Computed values

Within rev-vdW-DF2, cubic TlCl in Pm-3m is found to have an elastic constant C33 of 45.8 GPa, an elastic constant C44 of 10.2 GPa and an elastic constant C66 of 10.2 GPa. Measurements on TlCl (Pm-3m) find a C44 of 7.84 GPa (cubic, single crystal, 298 K).

Within HSE06+D3, SmAlO3 in Pnma (remark: 4f levels left out) is found to have a theoretical bandgap energy of 6.2 eV.

Within r²SCAN+D4, trigonal ZrRb2F6 in P-3m1 is found to have a ΔH_f of -3.7 eV/atom.

magnetite (Fe3O4) in Fd-3m was studied in GGA-PBE, where its bulk modulus K equals 170 GPa. Experimentally, it has a bulk modulus of 186 GPa (magnetite, K' fixed at 4, high-pressure X-ray diffraction).

FeOCl in Pmmn was studied in vdW-DF3-opt2, under hydrostatic pressure, where its bulk modulus K equals 30 GPa. When it is measured, the bulk modulus is 45 GPa (FeOCl type, 6 K, XRD equation of state).

Within r²SCAN, rock-salt NaBr in Fm-3m is found to have a lattice parameter a of 5.953 angstrom. When NaBr (Fm-3m) is measured, a = 5.96 Å (cubic, single crystal).

cubic Ga4Mn in Im-3m was studied in r²SCAN, where its atomisation energy per atom equals 3.06 eV/atom.

Within GGA-PBE, chalcopyrite AlAgS2 is found to have a theoretical bandgap energy of 1.9 eV. Experimentally, it has a band gap of 3.13 eV (chalcopyrite).

Within HSE, scheelite ZrGeO4 is found to have a lattice parameter a of 4.862 angstrom and a lattice parameter c of 10.555 angstrom. As measured, it has a = 4.871, c = 10.57 Å (scheelite).

Within vdW-DF3-opt2, beta-FeSi2 is found to have an atomic volume of 12 Å3/atom. In experiments on it, the volume is 12.54 Å³/atom (diffraction).

Within BEEF-vdW, vaesite (NiS2) is found to have an orientation-averaged shear modulus G of 48.7 GPa, an E_iso of 122 GPa, a Poisson's ratio of a randomly oriented polycrystal of 0.250, an elastic constant C11 of 137 GPa, an elastic constant C12 of 53.2 GPa and an elastic constant C13 of 53.2 GPa.

Within r²SCANh, monoclinic Li3BO3 in P2_1/c is found to have an ε_inf of 2.49.

orthorhombic Cu3YBa2O7 in Pmmm was studied in PET-OMat, Reuss's bound at 300 K, on a structure that the potential relaxed and DFT didn't, where its bulk modulus K equals 82 GPa. Experimentally, it has a bulk modulus of 125 GPa (adiabatic; optimal oxygen content, O7-δ).

Within r²SCANh, orthorhombic perovskite GaLaO3 (at the r²SCAN equilibrium geometry) is found to have a theoretical bandgap energy of 5.3 eV. In experiments on GaLaO3 (Pnma), the band gap is 4.4 eV (orthorhombic perovskite).

fluorapatite (Ca5P3O12F) was studied in B3LYP, where its elastic constant C33 equals 175 GPa, its elastic constant C44 equals 31.1 GPa and its elastic constant C66 equals 47.1 GPa. Measurements on Ca5P3O12F (P63/m) find a C33 of 180.5 GPa (fluorapatite, single crystal, 298 K), a C44 of 42.5 GPa (fluoroapatite, single crystal) and a C66 of 49.5 GPa (fluorapatite, single crystal, 298 K, natural crystal, ultrasonic pulse superposition).

CuH in P63mc was studied in PBE+D3, where its ΔH_f equals 0.1 eV/atom. In the lab, CuH (P63mc) shows a formation enthalpy of 21 kJ/mol (298 K, standard heat of formation).

B2 RhGd was studied in GGA-PBE, where its atomic volume equals 21 Å3/atom. Measurements on it find a volume of 20.27 Å³/atom (diffraction).

Th3P4-type La3Se4 was studied in r²SCAN, where its atomisation energy per atom equals 5.43 eV/atom.

LiH in Fm-3m was studied in HSEsol, where its orientation-averaged shear modulus G equals 46.4 GPa, its E_iso equals 98.9 GPa, its Poisson's ratio of a randomly oriented polycrystal equals 0.0656, its elastic constant C11 equals 91.6 GPa, its elastic constant C12 equals 11.1 GPa and its elastic constant C13 equals 11.1 GPa. Experimentally, it has a shear modulus of 36 GPa (isotropic average of measured elastic constants), a Young's modulus of 78.1 GPa (polycrystal, 298 K, 6Li isotope, ultrasound), a Poisson's ratio of 0.106 (isotropic average of measured elastic constants), a C11 of 67.5 GPa (NaCl type, single crystal, 298 K, 7Li isotope, ultrasonic) and a C12 of 14.93 GPa (B1, single crystal, 298 K).

Within vdW-DF3-opt2, orthorhombic VOCl in Pmmn is found to have a lattice parameter a of 3.198 angstrom, a length of lattice vector b of 3.857 angstrom and a lattice parameter c of 7.443 angstrom. In the lab, it shows a = 3.3, b = 3.78, c = 7.91 Å (diffraction, on the paper's own axes).

Within r²SCAN, trirutile Ta2CoO6 is found to have an atomisation energy per atom of 6.88 eV/atom.

Within GGA-PBE, CeN in Fm-3m is found to have an atomic volume of 16 Å3/atom. In the lab, it shows a volume of 15.73 Å³/atom (diffraction).

Within BLYP, calcite-type GaBO3 in R-3c is found to have a lattice parameter a of 4.659 angstrom and a lattice parameter c of 14.608 angstrom. Measurements on GaBO3 (R-3c) find a = 4.566, c = 14.176 Å (single crystal, 100 K, single-crystal X-ray diffraction).

tetragonal LuLiF4 in I4_1/a was studied in HSEsol, where its elastic constant C33 equals 185 GPa, its elastic constant C44 equals 44.2 GPa and its elastic constant C66 equals 23.8 GPa.

Within PBE0, cubic YB6 in Pm-3m is found to have an elastic constant C33 of 485 GPa, an elastic constant C44 of 28.9 GPa and an elastic constant C66 of 28.9 GPa.

cubic InTiPd2 in Fm-3m was studied in PBE0, where its atomic volume equals 17 Å3/atom.

FeSi-type MnSi was studied in PET-OMATPES (a learned potential that was trained on r²SCAN), at its own relaxed structure and not DFT's, where its ΔH_f equals -0.4 eV/atom. In the lab, it shows a formation enthalpy of -60.2 kJ/mol.

Within G₀W₀@r²SCAN, orthorhombic Sb2S3 (structure from r2SCAN with the rVV10 vdW correction) is found to have a theoretical bandgap energy of 1.9 eV. Experimentally, it has a band gap of 1.7 eV (orthorhombic, 300 K).

Within GGA-PBEsol, CoP3 skutterudite is found to have an elastic constant C33 of 345 GPa, an elastic constant C44 of 117 GPa and an elastic constant C66 of 117 GPa.

L12-ordered Pt3Co was studied in OFR2, where its lattice parameter a equals 3.848 angstrom. When Pt3Co (Pm-3m) is measured, a = 3.831 Å (ordered Cu3Au type).

η-carbide-type Ni2Ti4O was studied in optB86b-vdW, where its μ_spin(Ti) equals 0.07 μ_B and its μ_spin(Ni) equals 0.06 μ_B.

chalcopyrite GaAgS2 was studied in r²SCAN0, where its orientation-averaged shear modulus G equals 21.7 GPa, its E_iso equals 59.1 GPa, its Poisson's ratio of a randomly oriented polycrystal equals 0.359, its elastic constant C11 equals 93.0 GPa, its elastic constant C12 equals 60.0 GPa and its elastic constant C13 equals 60.9 GPa. As measured, it has a shear modulus of 19 GPa, a Young's modulus of 52 GPa, a Poisson's ratio of 0.37, a C11 of 87.9 GPa (chalcopyrite, Brillouin scattering), a C12 of 58.4 GPa (tetragonal, single crystal, 298 K) and a C13 of 59.2 GPa (chalcopyrite, Brillouin scattering).